First-principles data

Within LAK, rock-salt yttrium phosphide [#225] is found to have a density of states N(E) averaged over approximately E_F ± 0.2 eV of 0.040 states/eV per atom.

Within GGA-PBE, Ni2 Pd1 Si8 Ti1 [#65] (remark: doubtful: it includes the strain energy of another functional's geometry) is found to have a formation energy of -0.2 eV per atom.

β-BaCu2S2 (+1% uniaxial strain along [100]) was studied in GGA-PBEsol, where its computed band gap equals 0.4 eV. In the lab, unstrained BaCu2S2 (α, Pnma) shows a band gap of 2.3 eV.

Al1 Ru2 Ta1 [#123] was studied in GGA-PBE, where its lattice parameter a equals 3.117 angstrom, its unit-cell parameter c equals 6.094 angstrom, its mass per unit volume equals 11.50 g cm⁻³, its mean nearest-neighbor separation equals 2.671 angstrom, its minimum first-shell distance around Ta equals 2.696 angstrom and its first-shell Ta bond distance (max.) equals 2.696 angstrom.

C6 Ge1 Si7 [#8] was studied in GGA-PBEsol, where its volume per atom equals 12 A^3/atom.

potassium niobate (KNbO3) [#99] was studied in r²SCAN+D3(BJ)-ATM, where its volume per atom equals 13 A^3/atom. When it is measured, the volume is 12.98 Å³/atom (diffraction).

fluorite-type Al2Cu [Fm-3m] (at 10 GPa) was studied in r²SCAN, where its volume per atom equals 14 A^3/atom. As measured, Al2Cu (I4/mcm) at ambient pressure has a volume of 14.96 Å³/atom (diffraction).

β-Ti3Au [Pm-3n] (-2% biaxial strain in the (001) plane) was studied in r²SCAN, where its density of states N(E) averaged over approximately E_F ± 0.2 eV equals 0.874 states/eV per atom, its E(ε) − E(0) equals 14.28 meV/atom and its mean in-plane normal stress in the tension-positive convention equals -6.689 GPa.

Within GGA-PBE, a free-standing 2D crystal of Pb1 S1 Te1 (on the lattice of SnSTe) is found to have a density of states N(E) averaged over approximately E_F ± 0.2 eV of 1.088 states/eV per atom.

CuPt-ordered Ga2PAs [#160] (on the lattice of Al2PAs) was studied in GGA-PBEsol, where its Hill shear modulus equals 47.29 GPa, its E_VRH equals 116.3 GPa, its elastic tensor component C11 equals 142.5 GPa, its elastic tensor component C12 equals 40.72 GPa and its elastic tensor component C13 equals 31.97 GPa.

Cl4 I4 Nb1 Sb1 [#65] was studied in rev-vdW-DF2 (remark: doubtful: so small a gap may close between the k-points), where its computed band gap equals 0.0 eV.

Within HSE06@PBE, 2H-tungsten disulfide is found to have a computed band gap of 1.5 eV. Experimentally, WS2 (P63/mmc) has a band gap of 1.4 eV (bulk, indirect).